When HfSSe (space group P3m1) (-1.2% biaxial strain in the (0001) plane) is calculated with PBE+D3(BJ), the volume is 22 Å^3/atom.
When Be3ZnO4 (space group I-42m) is calculated with GW (G0W0 from PBE), the calculated energy gap is 6.8 eV.
When trigonal Te (-2.25% uniaxial strain along [11-20], other dimensions held) is calculated with PET-OMAD-S (machine-learned potential) (remark: without LO-TO splitting), the highest phonon wavenumber at q = 0 (without LO–TO splitting) is 121 cm⁻¹. Experimentally, unstrained Te (P3221) has a highest zone-centre phonon of 141 cm⁻¹ (Raman at room temperature).
When monoclinic GePt4Si3 (space group Pm) (-0.5% biaxial strain in the (010) plane) is calculated with PBEsol, the volume is 15 Å^3/atom.
We ran PBE+D3(BJ) on cubic BiSb (space group Fm-3m) and found that its E_form is 0.0 eV per atom.
When trigonal Al2As2GaSb (space group P3m1) is calculated with r²SCAN+rVV10, the calculated minimum direct energy gap is 0.280 eV.
We ran PBE0@PBE on rhombohedral HLiNb2O6 (space group R3) and found that its calculated minimum direct energy gap is 5.809 eV.
When MnFePt6 (space group P4/mmm) (+1.6% biaxial strain in the (100) plane) is calculated with PBE, the electronic DOS in a window of about ±0.2 eV centered on the Fermi energy is 0.799 states/eV per atom, the degree of spin polarisation around EF is 3.51 % and the largest on-site spin moment is 3.801 μB.
We ran PBEsol on WRu (space group P4/mmm) and found that its electronic DOS in a window of about ±0.2 eV centered on the Fermi energy is 0.943 states/eV per atom and its Fermi-surface average of vF is 6.247 10⁵ m/s.
We ran PBEsol on monoclinic Mo4Re (space group C2/m) (+1% biaxial strain in the (001) plane) and found that its lattice parameter a is 12.98 angstrom, its length of lattice vector b is 4.453 angstrom, its cell length c is 2.681 angstrom, its density is 12.34 g/cm3, its mean nearest-neighbour distance is 2.681 angstrom and its minimum first-shell coordination distance d_min of Mo is 2.681 angstrom.
We ran r2SCAN on a nanosheet of STeTi (+3% biaxial strain in its plane) (remark: doubtful) and found that its CBM depth below vacuum is 5.0 eV.
We ran r2SCAN on monoclinic AlAuSSe (space group Cc) and found that its CBM effective mass is 0.47 m₀.
When trigonal Al4S3Se (space group P3m1) is calculated with PET-OMAD-S+D3(BJ) (machine-learned potential), the volume is 21 Å^3/atom.
We ran LDA on monoclinic Si5Sn3 (space group C2/c) (-2.4% uniaxial strain along [100]) and found that its harmonic average of the effective mass of holes over crystal directions is 0.166 m₀, its energy difference ΔE with respect to the unstrained lattice is 5.516 meV per atom and its longitudinal stress in uniaxial tension (+) or compression (−) is -3.107 GPa.
We ran Stillinger-Weber (force field) on trigonal HgS2Zn (space group P3m1) (-3.6% biaxial strain in the (0001) plane, other dimensions held) and found that its energy difference ΔE with respect to the unstrained lattice is 34.76 meV per atom and its average in-plane stress (σxx + σyy)/2 (tensile > 0) is -6.895 GPa.
We ran r2SCAN on cubic Si2Ti (space group Fm-3m) and found that its volume is 17 Å^3/atom. When Si2Ti (Fddd) is measured, the volume is 14.14 Å³/atom (diffraction).
We ran SCAN on orthorhombic Ge3Mo2Si5W2 (space group Amm2) and found that its electronic DOS in a window of about ±0.4 eV centered on the Fermi energy is 0.119 states/eV per atom.
We ran PET-MAD-S 1.6 (machine-learned potential) on monoclinic N5Nb3Ti2 (space group C2/m) and found that its B0 is 273 GPa.
We ran SevenNet-l3i5 (machine-learned potential) on tetragonal CoRuSi4 (space group P4/mmm) (remark: doubtful: it relaxed to a cell whose proportions differ from the given one's by over 8%) and found that its E_form is -0.4 eV per atom.
We ran PBE+D3(BJ) on cubic Mg3O4Zn (space group Pm-3m) (+2.4% shear strain between [001] and [110]) and found that its calculated minimum direct energy gap is 3.261 eV.
When MgCd2Zn2Te5 (space group Imm2) (+2% biaxial strain in the (001) plane, other dimensions held) is calculated with PBEsol, the mean nearest-neighbour distance is 2.742 angstrom, the minimum first-shell coordination distance d_min of Mg is 2.807 angstrom and the d_max from Mg to its first coordination shell is 2.816 angstrom.
When Hf3Al3C5 (space group P63/mmc) is calculated with r2SCAN, the E_form is -0.8 eV per atom.
We ran r2SCAN on rock-salt CsF (+3% biaxial strain in the (001) plane) and found that its lowest optical phonon frequency at Γ (imaginary shown as negative) is 92.08 cm⁻¹.
When monoclinic S3Se5Zr4 (space group Cm) is calculated with GFN1-xTB (tight binding), the volume is 23 Å^3/atom.
When orthorhombic IrO4Pt (space group Cmmm) (+1% uniaxial strain along [100]) is calculated with PBE, the volume is 11 Å^3/atom.
We ran SevenNet-l3i5 (machine-learned potential) on cubic BF4InTe (space group F-43m) and found that its volume is 18 Å^3/atom.
We ran PBEsol on monoclinic Al6AsP4Sb (space group Cm) (remark: without LO-TO splitting) and found that its highest phonon wavenumber at q = 0 (without LO–TO splitting) is 435 cm⁻¹.
We ran PBE on In2CO (space group P-6m2) and found that its volume is 16 Å^3/atom.
We ran PET-MAD-S 1.6 (machine-learned potential) on monoclinic HfN2Ti (space group C2) (-2.4% biaxial strain in the (001) plane) and found that its energy difference ΔE with respect to the unstrained lattice is 15.26 meV per atom and its average in-plane stress (σxx + σyy)/2 (tensile > 0) is -9.775 GPa.
When monoclinic Ge2STe (space group Cm) (-2% biaxial strain in the (100) plane) is calculated with PBEsol, the d_max from Ge to its first coordination shell is 3.103 angstrom and the εzz (z normal to the (100) plane) is 2.218 %.
When tetragonal Bi2CaMn (space group P4/nmm) is calculated with PBEsol, the lattice parameter a is 4.447 angstrom, the cell length c is 10.53 angstrom, the density is 8.179 g/cm3, the mean nearest-neighbour distance is 3.003 angstrom, the minimum first-shell coordination distance d_min of Mn is 2.777 angstrom and the d_max from Mn to its first coordination shell is 2.777 angstrom. As measured, Bi2CaMn (P4/nmm) has a = 4.498, c = 11.069 Å (295 K, neutron powder diffraction).
When orthorhombic GeSiTi (space group F222) is calculated with PBE, the lattice parameter a is 4.935 angstrom, the length of lattice vector b is 8.471 angstrom, the cell length c is 8.700 angstrom, the density is 5.428 g/cm3, the mean nearest-neighbour distance is 2.596 angstrom and the minimum first-shell coordination distance d_min of Ti is 2.599 angstrom.